Calculated properties

WTaSe3Te in P3m1, substitutional Fe impurity at the W site, 1 out of 4 by rev-vdW-DF2 -> lattice constant a 3.435 Å, cell parameter along the c axis 13.04 Å, ⟨dNN⟩ (dopant site, 6-fold coordination) 2.563 Å, relative change in volume per atom -1.022 %
InAl2N3 in P3m1, O substituting for N (site 4 of 6), 1 in 18 by GGA-PBEsol -> lattice constant a 3.231 Å, cell parameter along the c axis 15.98 Å, ⟨dNN⟩ (dopant site, 4-fold coordination) 2.085 Å, relative change in volume per atom -0.151 %
PtPdGe2 in P2_1/m by GGA-PBEsol -> lattice constant a 5.730 Å, b-axis lattice constant 3.644 Å, cell parameter along the c axis 6.122 Å, ρ_calc 11.61 g/cc, ⟨dNN⟩ 2.486 Å, ∠(a, c) of the conventional cell 90.13 deg
In2GaAs3 in Cm by GGA-PBEsol -> lattice constant a 7.291 Å, b-axis lattice constant 12.62 Å, cell parameter along the c axis 4.196 Å, ρ_calc 5.515 g/cc, ⟨dNN⟩ 2.521 Å, average distance from Ga to its 4 nearest neighbors 2.483 Å
WTaSe2Te2 in P3m1, substitutional Cl impurity at the Se site (next to 3 W), 1 out of 8 by rev-vdW-DF2 -> lattice constant a 3.484 Å, cell parameter along the c axis 13.33 Å, ⟨dNN⟩ (dopant site, 3-fold coordination) 2.524 Å, relative change in volume per atom -1.913 %
TiNbGe2Si2 in C2 by GGA-PBEsol -> lattice constant a 4.874 Å, b-axis lattice constant 8.418 Å, cell parameter along the c axis 4.989 Å, ρ_calc 6.359 g/cc, ⟨dNN⟩ 2.580 Å, ∠(a, c) of the conventional cell 119.2 deg
La, (0001) film, about 9 Å thick by GGA-PBE -> lattice constant a 3.787 Å, ⟨dNN⟩ 3.704 Å, thickness excluding van der Waals radii 5.980 Å
BaCuO2 in Cmcm, substitutional N impurity at the O site (6-fold site), 12.5% N doping by r²SCAN -> lattice constant a 4.002 Å, b-axis lattice constant 16.55 Å, cell parameter along the c axis 4.017 Å, d_avg (doped site to nearest atom) 1.842 Å, relative change in volume per atom 0.900 %
Mn2CoNiP2 in P2_1/m, substitutional Fe impurity at the Mn site (site 1 of 2), 25% Fe doping by GGA-PBEsol -> lattice constant a 5.708 Å, b-axis lattice constant 3.438 Å, cell parameter along the c axis 6.574 Å, ⟨dNN⟩ (dopant site, 13-fold coordination) 2.582 Å, relative change in volume per atom -1.091 %
AuAg in P-6m2 by GGA-PBEsol -> lattice constant a 2.866 Å, cell parameter along the c axis 4.730 Å, ρ_calc 15.05 g/cc, ⟨dNN⟩ 2.866 Å, shortest interatomic distance 2.866 Å
AuGa in Pnma by GGA-PBE -> lattice constant a 6.182 Å, b-axis lattice constant 3.716 Å, cell parameter along the c axis 6.453 Å; vs measured: a = 6.267, b = 3.421, c = 6.397 Å (diffraction, on the paper's own axes)
PtNiAl3 in P3m1 by GGA-PBE -> lattice constant a 4.147 Å, cell parameter along the c axis 5.087 Å, ρ_calc 7.337 g/cc, ⟨dNN⟩ 2.490 Å, shortest interatomic distance 2.461 Å
TaNbO5 in Pmm2 by GGA-PBEsol -> lattice constant a 3.832 Å, b-axis lattice constant 12.96 Å, cell parameter along the c axis 3.902 Å
CSi3 in R3m by GGA-PBE -> lattice constant a 3.401 Å, cell parameter along the c axis 17.73 Å
InSbSe3 in R3m by PBE+D3(BJ) -> lattice constant a 4.004 Å, cell parameter along the c axis 27.61 Å, ρ_calc 6.152 g/cc, ⟨dNN⟩ 2.764 Å, average interlayer spacing 9.204 Å; vs measured: InSbSe3 (α, orthorhombic): density 6.11 g/cm³ (calculated from lattice parameters)
ScInGa2O6 in P-3m1 by GGA-PBEsol -> lattice constant a 3.308 Å, cell parameter along the c axis 11.86 Å, ρ_calc 5.838 g/cc, ⟨dNN⟩ 1.979 Å, shortest interatomic distance 1.910 Å